DFT results

chiolite Na₅Al₃F₁₄ by r²SCAN+rVV10 -> theoretical density 3.12 g/cm³, formation energy with respect to competing phases -4 meV atom⁻¹, atomization energy per atom 4.89 eV atom⁻¹; vs observed: density = 3 g/cm³ (chiolite, measured specific gravity)
PX-phase lead(II) titanate by DFT-PBE -> theoretical density 6.58 g/cm³, formation energy with respect to competing phases -23 meV atom⁻¹, atomization energy per atom 5.83 eV atom⁻¹; vs observed: PbTiO3 (P4mm): density = 7.78 g/cm³ (ceramic)
LiTbAs in P4/nmm by DFT-PBE -> theoretical density 6.70 g/cm³, formation energy with respect to competing phases 8 meV atom⁻¹, density of states at the Fermi energy 0.63 per eV per atom
MgFe₂Ge₂ in I4/mmm, No. 139 by DFT (r2SCAN) -> formation energy from the elements 0.00 eV atom⁻¹
MgMnO₃ in R-3, No. 148 by DFT (r2SCAN) -> modulus of rigidity (G) 102 GPa, Young's modulus E 258 GPa
NiMn₃O₅ in Cmcm, No. 63 by r²SCAN+U -> volume 10.1 Å3/atom
RbCrON in I2₁2₁2₁, No. 24 by DFT (r2SCAN) -> calculated E_g 0.00 eV
Mn₃Fe₂O₆ in C2/m, No. 12 by r²SCAN+U -> calculated E_g 1.12 eV
RbCoCrF₆ in F-43m, No. 216 by DFT (r2SCAN) -> theoretical density 4.09 g/cm³, formation energy with respect to competing phases 40 meV atom⁻¹, atomization energy per atom 4.39 eV atom⁻¹
RbTlS in P4/nmm by hybrid DFT (HSE06) -> calculated minimum direct band gap 1.53 eV
calcium metaborate(II) by hybrid DFT (HSE06) -> calculated minimum direct band gap 7.90 eV, theoretical density 2.87 g/cm³; vs observed: density = 2.88 g/cm³ (calciborite, directly measured, natural mineral)
Cr₂ReO₆ in P4₂/mnm, No. 136 by r²SCAN+U -> volume 10.3 Å3/atom; vs observed: volume = 10.22 Å³/atom (diffraction)